Simulation summary

DFT (PBE) gives rutile-type calcium chloride (remark: doubtful: the result may have an error that comes from the set-up or the analysis) a m$_e$* of 0.64 m₀.
DFT (PBE) predicts that Sr5Re5Si6 [Cm] has a N(E) within ~0.4 eV of E$_F$ of 0.606 states/eV per atom.
GW (G₀W₀@PBE) predicts that WMoS$_2$Se$_2$ [P3m1] (-4.5% biaxial strain parallel to (0001)) has a calculated electronic band gap of 1.3 eV. In experiments on WMoS2Se2 (alloy, P63/mmc), the optical gap is 1.74 eV (nanostructure, UV-Vis absorbance).
DFT (PBEsol) gives PtNi$_3$Si$_8$ [R-3m] (remark: doubtful: it includes the strain energy of another functional's geometry) a ΔE$_f$ of -0.4 eV/atom.
LDA+SOC predicts that In2AsSb [Pmm2] has a ΔE$_f$ of 0.0 eV/atom.
DFT (PBE) gives a two-dimensional (2D) nanosheet of GaS (gallium(II) sulfide) an IP of 6.2 eV.
GW (G₀W₀@LDA) predicts that cubic perovskite CaHfO3 [Pm-3m] (at 6 GPa) has a calculated electronic band gap of 5.8 eV.
rev-vdW-DF2 gives MgGeO$_2$ [C2/m] a theoretical density of 4.388 g/cc, a mean distance to the closest neighbouring atom of 2.043 Å, a lattice parameter a of 4.325 Å, a unit cell dimension b of 4.233 Å, a c-axis lattice parameter of 10.66 Å and a conventional unit cell angle β of 91.89 deg.